Computed values

WRu2 (Fd-3m) was studied in PBE, where its energy of formation equals 0.34 eV/atom.
TiNb (Cmmm) was studied in LDA (VWN) (remark: doubtful: it includes the strain energy of another functional's geometry), where its energy relative to the Pmmn structure equals -77.30 meV/atom.
Within PBE, PbGe3 (P-6m2) is found to have a lowest optical phonon at the zone centre (negative if imaginary) of 23.23 cm⁻¹.
Within rev-vdW-DF2, CdSnO2 (P21/m) is found to have an energy of formation of -1.22 eV/atom.
When unstrained ZrN (Fm-3m) is measured, the volume is 11.99 Å³/atom (diffraction). rock-salt zirconium nitride (Fm-3m) (uniaxially strained by +1% along [110]) was studied in PET-OMAD-S (machine-learned potential), where its volume equals 11.8 Å³/atom.
Within PET-MAD-S 1.6 (machine-learned potential), tetragonal tungsten disilicide (biaxial ε_∥ = -3.6%, (001) plane) is found to have an energy relative to the unstrained cell of 58.43 meV/atom and a mean in-plane stress, positive in tension of -21.49 GPa.
Rb4TiSe4 (P-43m) was studied in PBE (remark: doubtful: it includes the strain energy of another functional's geometry), where its energy of formation equals -1.18 eV/atom.
Within PBEsol, ordered W0.375Mo0.625N (Cm) (biaxial ε_∥ = +1%, (001) plane) is found to have a volume of 10.0 Å³/atom.